How well do first-principles methods describe CuC3N3H5SBr (P21/c)?

### Volume
| source | value | notes |
|---|---|---|
| r²SCAN+rVV10 | 12.2 Å³/atom | calculated |
| lab | 12.52 Å³/atom | 100 K, diffraction |